{"formula": "Bi2ClO4Y", "sg": "P4/mmm", "xc": "MACE-MPA-0 (machine-learned potential)", "volume [Å³/atom]": 17.4, "measured": "volume = 16.46 Å³/atom (diffraction)"}
{"formula": "Cu2GaInO4", "sg": "P2/m", "xc": "PBE0", "calculated band gap [eV]": 2.73}
{"formula": "Sr3Zr2TiO9", "sg": "Cmmm", "case": "+0.75% shear strain between [010] and [100]", "xc": "DFT-PBEsol", "remark": "doubtful: the cell may not be fully relaxed", "mean distance to the nearest neighbour [Å]": 2.118, "shortest distance from Ti to its first shell of neighbours [Å]": 1.927}
{"formula": "ReSTe", "sg": "P-6m2", "xc": "DFT-PBE", "density of states within about 0.2 eV of the Fermi level [states/eV per atom]": 0.798, "spin polarisation near the Fermi level [%]": 7.47, "largest spin moment on one atom [μB]": 0.368}
{"formula": "MoO9W2", "sg": "Cmmm", "xc": "HSE06@PBE", "calculated smallest direct gap [eV]": 2.118}
{"formula": "B2NP", "sg": "P-6m2", "xc": "DFT-PBE", "mean electron mass [m_e]": 0.28}
{"formula": "rock-salt gallium arsenide", "xc": "DFT-PBE", "density of states within about 0.2 eV of the Fermi level [states/eV per atom]": 0.577, "mean Fermi velocity [10⁵ m/s]": 9.306, "energy relative to the zinc blende structure [meV/atom]": 325.9}
{"formula": "PdNi3GeSi", "sg": "Pmma", "xc": "DFT-PBE", "lattice constant a [Å]": 5.008, "lattice constant b [Å]": 3.697, "lattice constant c [Å]": 8.174, "density [g/cm³]": 8.409, "mean distance to the nearest neighbour [Å]": 2.392, "shortest distance from Pd to its first shell of neighbours [Å]": 2.433}